Simulation summary

We ran DFT (r2SCAN) on BC2Mo2 (space group #44) and found that its crystal density is 8.092 g/cm^3, its average nearest-neighbor distance is 1.879 Å, its lattice parameter a is 2.850 Å, its b is 3.252 Å, its c-axis lattice parameter is 10.04 Å and its average distance from Mo to its 8 nearest neighbors is 2.309 Å.
We ran DFT (r2SCAN) on IrRhTiZn (space group #216) and found that its crystal density is 12.11 g/cm^3, its average nearest-neighbor distance is 2.629 Å, its lattice parameter a is 6.072 Å and its average distance from Ti to its 12 nearest neighbors is 2.765 Å.
When AlFe2Hf (space group #225) is calculated with DFT-PBEsol, the crystal density is 10.03 g/cm^3, the average nearest-neighbor distance is 2.574 Å, the lattice parameter a is 5.944 Å and the average distance from Hf to its 8 nearest neighbors is 2.574 Å.
We ran DFT (r2SCAN) on Y5B (space group R-3m) and found that its crystal density is 4.295 g/cm^3, its average nearest-neighbor distance is 3.100 Å, its lattice parameter a is 3.637 Å, its c-axis lattice parameter is 46.10 Å and its average distance from B to its 6 nearest neighbors is 2.607 Å.
When 2H-AsGa is calculated with hybrid DFT (HSE06), the crystal density is 5.236 g/cm^3, the average nearest-neighbor distance is 2.458 Å, the lattice parameter a is 4.007 Å, the c-axis lattice parameter is 6.600 Å and the average distance from As to its 4 nearest neighbors is 2.461 Å. Experiment gives AsGa (P63mc) a = 3.989, c = 6.564 Å (powder). Experiment gives AsGa (F-43m) a density of 5.32 g/cm³ (semi-insulating).
When AlSnTi6 (space group #164) (2 + 2 superlattice) is calculated with DFT (r2SCAN), the crystal density is 5.211 g/cm^3, the average nearest-neighbor distance is 2.851 Å, the lattice parameter a is 5.826 Å, the c-axis lattice parameter is 9.385 Å, the average distance from Al to its 12 nearest neighbors is 2.878 Å and the average distance from Sn to its 12 nearest neighbors is 2.915 Å.
When B3NbTa (space group #12) (2 + 2 superlattice) is calculated with DFT (r2SCAN), the crystal density is 10.15 g/cm^3, the average nearest-neighbor distance is 2.045 Å, the lattice parameter a is 19.45 Å, the b is 3.302 Å, the c-axis lattice parameter is 6.244 Å and the β angle of the conventional unit cell is 90.00 °.
We ran DFT-PBEsol on AlCoGaSc4Zn (space group #166) (2 + 2 superlattice) and found that its crystal density is 4.762 g/cm^3, its average nearest-neighbor distance is 2.773 Å, its lattice parameter a is 4.631 Å, its c-axis lattice parameter is 45.15 Å, its average distance from Ga to its 14 nearest neighbors is 3.020 Å and its average distance from Al to its 14 nearest neighbors is 3.020 Å.